Calculated properties

Formula & Symmetry & Case & Method & Remark & Result & experimental value \\
\hline
Sc₂SeTe₂ & - & 2D sheet & GGA-PBE & - & CBM effective mass 0.55 m₀ & - \\
Ti₃CN₂ & I4/mmm & - & GGA-PBEsol & - & formation enthalpy -1.64 eV atom⁻¹ & - \\
Sr₂LiGe₃ & Pnnm & - & GGA-PBEsol & - & cell volume per atom 24.6 Å³/atom & - \\
Sr3IrMnO7 & I4mm & - & r²SCAN & - & total magnetic moment per atom 0.39 Bohr magnetons per atom & - \\
tau-Ni₂₁Nb₂B₆ & - & - & GGA-PBE & - & formation enthalpy -0.31 eV atom⁻¹ & - \\
wurtzite InAs & P63mc & - & HSE & - & computed smallest valence-to-conduction band gap at the same k-point 0.193 eV & InAs (wurtzite, P63mc): band gap 0.48 eV (nanostructure, 10 K, polarized photocurrent spectroscopy) \\
Ga₄CdMgO₈ & F4̄3m & -1% uniaxial strain along [110] & GGA-PBEsol & - & cell volume per atom 11.0 Å³/atom & - \\
AgF₂ & Fm3̄m & - & PBE+D3(BJ) & - & cell volume per atom 13.2 Å³/atom & AgF2 (Pbca): volume 13.59 Å³/atom (diffraction) \\
Ag₅Sr & P6/mmm & - & rSCAN & - & total DOS at the Fermi energy 0.406 states/eV per atom & - \\
Hf₄Zn₃SnO₁₂ & Im3̄ & - & PET-OMat-S (machine-learned potential) & - & cell volume per atom 12.2 Å³/atom & - \\
In₂PAs & P4̄m2 & +1.5% uniaxial strain along [001] & GGA-PBEsol & doubtful: the gap is so narrow that the bands may be crossed or inverted & computed smallest valence-to-conduction band gap at the same k-point 0.035 eV & - \\
GaTlS₂ & - & 2D sheet & GGA-PBEsol & - & mean nearest-neighbour (NN) spacing 2.469 Å; thickness excluding van der Waals radii 4.982 Å; lattice parameter a 3.740 Å; mean distance d_avg of the 3 nearest atoms from the S site 2.469 Å & - \\
Ga₂InMn₉ & P6̄2m & -1% biaxial strain in the (0001) plane & GGA-PBEsol & doubtful & out-of-plane strain ε⊥ for the (0001) orientation 0.695 % & - \\
L10 NiFe & P4/mmm & at 9 GPa & GGA-PBEsol & - & cell volume per atom 10.3 Å³/atom & NiFe (P4/mmm) at ambient pressure: volume 11.49 Å³/atom (diffraction) \\
In5GaSb6 & C2/m & at 2 GPa & rSCAN & - & computed band gap 0.00 eV & - \\
NiBr₂ & - & 2D sheet & PW91+U & - & E_vac − E_VBM 6.95 eV & - \\
AgAuO₈Cl₂ & R3m & on the lattice of AuAgO8Br2 & PBE+D3(BJ) & doubtful & harmonic mean of the directional hole effective masses 2.507 m₀ & - \\
Mo & Im-3m & - & GGA-PBEsol & - & cell volume per atom 15.3 Å³/atom & volume 15.57 Å³/atom (diffraction) \\
CdHgTe2 & P3m1 & -3% uniaxial strain along [11-20], other dimensions held & r²SCAN & - & strain-induced change in total energy 6.479 meV atom⁻¹; uniaxial stress σ (positive in tension) -1.886 GPa & - \\
L12 Pd₃Sc & Pm3̄m & on the lattice of LuPd3 & GGA-PBE & - & bulk elastic modulus 107 GPa & - \\
Zr₂N₂S & P6₃/mmc & - & r²SCAN & - & low-frequency dielectric constant 21.7 & - \\
TiPbSr₂O₆ & P4mm & - & GGA-PBE & - & cell volume per atom 15.2 Å³/atom & - \\
Hf3TiC4 & Pmmm & - & GGA-PBEsol & - & formation enthalpy -0.97 eV atom⁻¹ & - \\
MnBa₃Sb₃ & Cmce & - & GGA-PBE & - & lattice parameter a 21.20 Å; unit-cell parameter b 7.233 Å; c-axis lattice parameter 14.23 Å & - \\
Cu₂CdMgO₄ & P3m1 & - & GGA-PBE & - & DOS within ~0.4 eV of EF 0.571 states/eV per atom; spin polarisation in the vicinity of the Fermi level -35.35 %; maximum spin magnetic moment on a single atom 0.478 μ_B & - \\
InScN₂ & R3̄m & -0.75% uniaxial strain along [0001] & PBEsol0 & - & computed smallest valence-to-conduction band gap at the same k-point 4.120 eV & - \\
Pb₂SnSe₂Te & P3m1 & - & r²SCAN & doubtful & harmonic mean of the directional hole effective masses 0.101 m₀ & - \\
Ba2SbTaS6 & R-3 & - & PET-OMat-S (machine-learned potential) & - & elastic modulus C11 83.38 GPa; elastic modulus C12 65.39 GPa; elastic modulus C13 41.97 GPa; elastic modulus C33 79.41 GPa; elastic modulus C44 -6.21 GPa & - \\
TiHfO₄ & R3̄m & at 20 GPa & TASK & - & computed smallest valence-to-conduction band gap at the same k-point 2.711 eV & - \\
NaScZn4As4 & P2/m & - & r²SCAN & doubtful: the gap is so narrow that the bands may be inverted & harmonic mean of the directional hole effective masses 0.182 m₀ & - \\
TbMn6P4 & P-6m2 & - & GGA-PBE & - & cell volume per atom 12.6 Å³/atom & - \\
Ni & Fm3̄m & - & GGA-PBEsol & - & bulk elastic modulus 234 GPa & bulk modulus 186 GPa (300 K) \\